Calculated properties

A film with its surfaces parallel to the (11-20) planes of SrCd2Sb2 (thickness ~9 Å, As replacing the outermost Sb atoms) was studied in hybrid DFT (HSE06), where its computed minimum direct band gap equals 1.065 eV.
Within DFT (PBEsol), perovskite BaZrS3 is found to have an a-axis lattice constant of 7.074 angstrom, a b lattice parameter of 9.919 angstrom and a c of 6.938 angstrom. In experiments on BaZrS3 (Pnma), a = 7.064, b = 9.984, c = 7.022 Å (powder X-ray diffraction, on the paper's own axes).
Within DFT (PBEsol), neutral V_N (site 2 of 6) in InGaAl4N6 in P3m1, no. 156 (36 atoms per supercell) is found to have an average outward breathing displacement of the defect's nearest neighbours of 0.017 angstrom and a largest displacement of a host atom of 0.059 angstrom.
Within DFT (PBEsol), the (111) face of AuCd3 in Pm-3m, no. 221 (slab thickness = 9.8 Å) is found to have a specific surface energy of 0.53 J/m².
Within GFN1-xTB (tight binding), Si2CGe in Pmm2, no. 25 is found to have a DOS near EF (about ±0.4 eV) of 0.154 states/eV per atom.
TiNiGe2 in Pmn2_1, no. 31 was studied in DFT (r2SCAN), where its ΔHf equals -0.30 eV per atom.
Within PBE+D3(BJ), a freestanding sheet of β-GaS (2-layer stack) is found to have a cleaving energy of 0.30 J/m².
Within PET-OMat-S (machine-learned potential), Si3C in Imm2, no. 44 is found to have a transverse sound velocity vt of the polycrystalline aggregate of 5.395 km/s and a Debye temperature derived from elastic moduli of 722.4 K.
Within r2SCAN+D3(BJ), InGaAl2O6 in Cm, no. 8 (remark: doubtful: it includes the strain energy of another functional's geometry) is found to have an excess enthalpy over a mechanical mixture of P1 GaAlO3 and P1 InAlO3 of -23.26 meV/atom.
LuTaO4 in P2/c, no. 13 was studied in vdW-DF2, where its computed band gap equals 4.25 eV.
Y3InN4 in Pm-3m, no. 221 was studied in DFT (r2SCAN), where its computed band gap equals 0.00 eV.
The (11-20) face of Ba2N in R-3m, no. 166 (slab thickness = 10.1 Å) was studied in PET-OMAD-S (machine-learned potential), where its specific surface energy equals 0.25 J/m².
Within hybrid DFT (HSE06), a freestanding sheet of Ti2Mo2TeSe7 (remark: doubtful) is found to have a VBM depth below vacuum of 5.73 eV.
Within HSE06@PBE, a freestanding sheet of γ-GaSe in R3m, no. 160 (1-layer) is found to have a VBM depth below vacuum of 6.28 eV. When GaSe (phase not stated) is measured, the ionisation energy is 5.4 eV.
Within DFT (PBE), Fe_Ni in NiAl in P4/mmm, no. 123 (25% Fe doping, -1% biaxial strain in the (001) plane) is found to have a DOS near EF (about ±0.4 eV) of 0.460 states/eV per atom, a spin polarization ratio near the Fermi energy of 17.44 %, a net spin magnetic moment per cell of 1.24 μ_B and a maximum local spin moment of 1.168 μ_B.
Within DFT (PBEsol), CsRbTeSe4 in Cm, no. 8 is found to have a D_calc of 4.766 g cm⁻³, a mean NN distance of 2.782 angstrom, an a-axis lattice constant of 11.17 angstrom, a b lattice parameter of 8.752 angstrom, a c of 5.306 angstrom and a conventional unit cell angle β of 117.2 °.
Li_Ga in Ga2Al3 in C2/m, no. 12 (1-in-12 replacement) was studied in r2SCAN+D3(BJ)-ATM (remark: doubtful), where its DOS near EF (about ±0.4 eV) equals 0.343 states/eV per atom.
TaNbC2 in P-6m2 was studied in PET-OMat-S (machine-learned potential) (remark: without LO-TO splitting), where its highest Γ-point phonon frequency equals 660 cm⁻¹.
Within MACE-MPA-0 (machine-learned potential), Co5Ag2 in C2/m, no. 12 is found to have an average volume per atom of 13.2 Å³/atom.
Neutral V_Ga (next to 1 Ga and 3 Te) in Ga2TeSe in P-6m2, no. 187 (32 atoms per supercell) was studied in PBE+D3(BJ), where its computed E_gap (HOMO-LUMO) equals 0.000 eV.
The (0001) surface of Y2O3 in R-3c (15.2 Å film) was studied in HSE06@PBE, where its computed minimum direct band gap equals 3.856 eV. Measurements on bulk Y2O3 (cubic bixbyite, Ia-3) find an optical gap of 5.71 eV (powder, diffuse reflectance).
Within DFT (PBE), the (010) face of PdNiSi2 in P2_1/m, no. 11 (slab thickness = 6.8 Å) is found to have a DOS near EF (about ±0.2 eV) of 0.437 states/eV per atom.
Within rSCAN, HfNbTa6Si8 in Amm2 is found to have a computed band gap of 0.00 eV.
The (100) face of TiMo in Cmmm, no. 65 (slab thickness = 7.9 Å) was studied in DFT (PBE), where its DOS near EF (about ±0.2 eV) equals 1.302 states/eV per atom.
Within DFT (PBE), the (110) face of WGeSi in I4mm, no. 107 (slab thickness = 4.6 Å) is found to have a DOS near EF (about ±0.2 eV) of 0.919 states/eV per atom.
Within DFT (PBEsol), Ba2Sr2Zr2SnPbO12 in P-4m2, no. 115 is found to have a ΔHf of -2.73 eV per atom.
LuBiAl2O6 in R3 was studied in DFT-LDA, where its directional harmonic mean hole mass ⟨1/mh*⟩⁻¹ equals 1.552 m_0.
Within DFT (PBEsol), Ir_Co in CoCuGa3 in P3m1, no. 156 (1-in-6 replacement) (remark: doubtful: it includes the strain energy of another functional's geometry) is found to have a substitutional energy of -0.25 eV.
The (110) surface of rock-salt InP in Fm-3m (7.8 Å film) was studied in DFT (PBE), where its computed band gap equals 0.00 eV. Experiment gives bulk InP (phase not stated) a band gap of 1.35 eV (direct, approximate).
MnFePdNi in P4mm, no. 99 was studied in DFT (PBEsol), where its bulk modulus B equals 177 GPa.
Sn_P in CaCd2P2 in P-3m1, no. 164 (1-in-12 replacement) was studied in MACE-MPA-0 (machine-learned potential), where its substitutional energy equals 1.37 eV.
SnGeSi4O12 in C2 was studied in r2SCAN+D3(BJ)-ATM, where its average volume per atom equals 13.2 Å³/atom.